Computed values

r2SCAN+rVV10 run on CrO(PO4) (P4/n), (001) slab finished: ionization potential = 7.66 eV
r²SCAN run on TaSi (Immm), (101) slab finished: surface energy = 2.87 J/m2
HSE06 run on Na4Ge2Te5 (P-1) finished: calculated least direct gap = 1.77 eV
r²SCAN run on CaHgO2 (R-3m) finished: calculated least direct gap = 3.33 eV
r²SCAN run on PdZrF6 (R-3) finished: magnetic moment = 0.00 μB/atom
r²SCAN run on Ba8Sr7MgTi16O48 (I4/mmm), (110) slab finished: surface energy = 1.05 J/m2
r²SCAN run on Sc4In2O9 (P-3c1), (01-13) slab finished: surface energy = 1.52 J/m2
r²SCAN run on Pr2NiIr (P21/m) (remark: 4f moments left out) finished: magnetic moment = 0.00 μB/atom
r2SCAN+rVV10 run on In4GeSe4 (Pa-3) finished: bulk modulus = 33 GPa
the study of doping limits (r2SCAN, against HSE06's band edges) run on HgBeSe2 (I-42d) finished: n-type doping limit below the conduction-band bottom = 0.263 eV, p-type doping limit above the valence-band top = -0.26 eV
DD-RSH-CAM with spin-orbit coupling run on CdZn4Te5 (I-4) finished: calculated band gap = 2.21 eV
r2SCAN+U run on Sr4Fe3O10 (I4/mmm) finished: formation energy = -2.36 eV/atom
r²SCAN run on NbRuB (Cmcm) finished: bulk modulus = 257 GPa
r²SCAN run on Na2ZnGeS4 (I-4) finished: binding energy of a hydrogen-like donor = 90.1 meV, orbital radius of a hydrogen-like donor = 10.0 Å, static permittivity that screens a point charge = 8.2
derived from HSE06, and from the study of self-trapping (r2SCAN, with the carrier's self-interaction removed), with any spin-orbit correction run on TlGeF5 (C2/c) finished: calculated band gap, with any spin-orbit shift, less the depth of the self-trapped hole's level = 3.05 eV
r2SCAN, against HSE06's band edges run on Cu2HgSiS4 (Pmn21), substitutional palladium on the copper site finished: defect's acceptor level, above the valence-band top = 1.06 eV, defect's deepest level, from the nearer band edge = 0.57 eV, peak of the defect's emission = 0.90 eV, defect's classical barrier to capture = 1.21 eV
r²SCAN run on Ba2Rh2Sn (C2/c) finished: root-mean-square Fermi velocity = 3.32 10⁵ m/s, plasma frequency along a = 3.04 eV, plasma frequency along b = 2.07 eV, plasma frequency along c = 2.51 eV
HSE06 run on beta-TeO3 finished: calculated least direct gap = 3.02 eV, calculated band gap with spin-orbit coupling = 3.01 eV [experimental value: band gap = 3.25 eV (VF3-type rhombohedral (phase I, beta-TeO3), powder)]
r2SCANh run on Mg15CdC8 (F-43m) finished: volume = 13.4 Å³/atom
r2SCAN+rVV10 run on Mg4Sb2Te (I-42d) finished: formation energy = -0.54 eV/atom
HSE06 with spin-orbit coupling run on La2BiTe (I41/amd) finished: calculated band gap = 0.00 eV
r²SCAN run on rock-salt NbC, isolated Ge impurity finished: heat of solution of Ge on C's site = 3.71 eV, heat of solution of Ge on C's site at saturation = 3.71 eV, change of volume by one atom of Ge on C's site = 12.7 Å³
RPA, on RPBE's structures run on PtCu (P4/mmm), (101) surface, sites: 1 finished: adsorption energy of H in the RPA = -0.60 eV
r²SCAN run on NiFe2Se4 (C2/m) finished: volume = 18.3 Å³/atom